Simulation summary

wurtzite ZnO (P63mc) by GLLB-SC -> theoretical E$_{g}$^dir 2.328 eV [observed: band gap 3.2 eV (bulk)]
hexagonal BeZrSi (beryllium zirconium silicide) (P6$_{3}$/mmc) by PET-OMAD-S (machine-learned potential) -> c$_{44}$ 128.1 GPa, Poisson's ratio (Hill) 0.157, longitudinal sound velocity v$_{l}$ (polycrystalline) 7.605 km s⁻¹, S-wave velocity of the polycrystalline material 4.850 km s⁻¹, θ$_{D}$ from elastic constants 654.9 K
rhombohedral AgBiS$_{2}$ (silver bismuth disulfide) (R$\bar{3}$m) by optB88-vdW -> formation energy from the elements -0.39 eV/atom [observed: AgBiS2 (phase not stated): formation enthalpy -118.6 kJ/mol (298 K, EMF)]
gamma-titanium aluminide by PET-OMAD-S (machine-learned potential) -> formation energy from the elements -0.41 eV/atom [observed: formation enthalpy -72.7 kJ/mol]
tetragonal intermetallic TiTaW$_{2}$ (P4mm) by r2SCAN -> volume per atom 16.5 Å³/atom
wurtzite aluminum nitride (P6$_{3}$mc) by PBEsol -> a-axis length 3.114 Å, unit-cell parameter c 4.988 Å, theoretical density 3.249 g cm⁻³, average distance from each atom to its closest neighbor 1.892 Å [observed: a = 3.11, c = 4.975 Å (hcp), density 3.255 g/cm³ (ceramic, 98-99.8% purity)]
B1 strontia by PBEsol -> volume per atom 16.9 Å³/atom [observed: volume 14.99 Å³/atom (diffraction)]
hexagonal zinc sulphide, +3% (0001) biaxial strain by PBEsol -> lowest zone-center optical phonon frequency (negative if imaginary) 69.68 1/cm, direction-averaged lattice contribution to the thermal conductivity at 300 K 28.74 W m-1 K-1, lattice thermal conductivity in the c direction at 300 K 28.45 W m-1 K-1 [observed: ZnS (cubic, F-43m): thermal conductivity 27 W/(m K) (single crystal, undoped); unstrained ZnS (cubic, F-43m): thermal conductivity 0.27 W/(cm K), or 27 W/(m K) (300 K)]